Computed values

zinc-blende GeC (F-43m); r²SCAN+D3(BJ); theoretical widest band gap in the vicinity of the Fermi level 1.896 eV; theoretical HOMO-LUMO energy gap ΔEHL 1.896 eV
GeSi5N8 (I-4, #82), neutral Si-site vacancy (site 2 of 2), 28-atom cell; HSE06 hybrid DFT; theoretical widest band gap in the vicinity of the Fermi level 2.586 eV; theoretical HOMO-LUMO energy gap ΔEHL 1.352 eV; cell spin magnetic moment 4 μ_B; maximum local spin moment 0.513 μ_B
MgZnO2 (P4/mmm, #123), neutral O-site vacancy (next to 2 Mg and 4 Zn), 32-atom cell; DFT (PBEsol); theoretical widest band gap in the vicinity of the Fermi level 1.830 eV; theoretical HOMO-LUMO energy gap ΔEHL 1.830 eV [observed: Mg0.5Zn0.5O (alloy): band gap = 4.5 eV (film)]
Sr4As2O (I4/mmm); HSE06 hybrid DFT; theoretical widest band gap in the vicinity of the Fermi level 1.850 eV; theoretical HOMO-LUMO energy gap ΔEHL 1.850 eV
In2Ga3Al3N8 (Pm, #6); DFT-LDA; theoretical widest band gap in the vicinity of the Fermi level 1.506 eV; theoretical HOMO-LUMO energy gap ΔEHL 1.506 eV
HfO2 (Pca21), Ti substituting for Hf, 1 in 8; HSEsol; theoretical widest band gap in the vicinity of the Fermi level 4.703 eV; theoretical HOMO-LUMO energy gap ΔEHL 4.703 eV [observed: undoped HfO2 (monoclinic, P21/c): band gap = 5.8 eV]
CdZrO3 (R3c); HSE06@PBE; theoretical widest band gap in the vicinity of the Fermi level 4.156 eV; theoretical HOMO-LUMO energy gap ΔEHL 4.156 eV
HgZnTe2 (R3m, #160), neutral Te-site vacancy (next to 3 Hg and 1 Zn), under +2.4% of biaxial strain in the (0001) plane ({111} on the underlying cubic axes), 28-atom cell; DFT-LDA; theoretical widest band gap in the vicinity of the Fermi level 0.530 eV; theoretical HOMO-LUMO energy gap ΔEHL 0.530 eV
AlB2P3 (P3m1, #156); optB88-vdW; theoretical widest band gap in the vicinity of the Fermi level 0.347 eV; theoretical HOMO-LUMO energy gap ΔEHL 0.347 eV
HfZrS2Se2 (P3m1, #156); DFT-LDA; theoretical widest band gap in the vicinity of the Fermi level 0.368 eV; theoretical HOMO-LUMO energy gap ΔEHL 0.368 eV
GeSi3O8 (P2/m, #10), neutral Si-site vacancy (site 1 of 2), 48-atom cell; DFT (PBEsol) (remark: doubtful: the moment doesn't fit the electron count, so bands are partly filled on this k-mesh); theoretical widest band gap in the vicinity of the Fermi level 3.794 eV; theoretical HOMO-LUMO energy gap ΔEHL 0.000 eV
ScAlSe3 (P3m1), Sn substituting for Al, 1 in 7; DFT-LDA; theoretical widest band gap in the vicinity of the Fermi level 1.064 eV; theoretical HOMO-LUMO energy gap ΔEHL 0.000 eV
Sr2SnS4 (Ama2, #40); HSE03; theoretical widest band gap in the vicinity of the Fermi level 3.414 eV; theoretical HOMO-LUMO energy gap ΔEHL 3.414 eV
InAlAsSb (R3m, #160), neutral In-site vacancy, 28-atom cell; HSE06 hybrid DFT (remark: doubtful: the step to a band edge, which was taken from another method's bands, may not hold here); theoretical widest band gap in the vicinity of the Fermi level 0.478 eV; theoretical HOMO-LUMO energy gap ΔEHL 0.038 eV
ZnS (Imm2, #44), substitutional P impurity at the S site, under +0.75% of biaxial strain in the (110) plane, 6.25% P; PW91; theoretical widest band gap in the vicinity of the Fermi level 2.050 eV; theoretical HOMO-LUMO energy gap ΔEHL 0.000 eV [observed: undoped ZnS (β, F-43m): band gap = 3.6 eV (0 K)]
MoSSe (P3m1, #156), neutral Se-site vacancy (site 3 of 4), 36-atom cell; HSE06@PBE; theoretical widest band gap in the vicinity of the Fermi level 0.840 eV; theoretical HOMO-LUMO energy gap ΔEHL 0.840 eV [observed: MoSSe (P3m1): optical gap = 1.68 eV (film, 1 layer, photoluminescence)]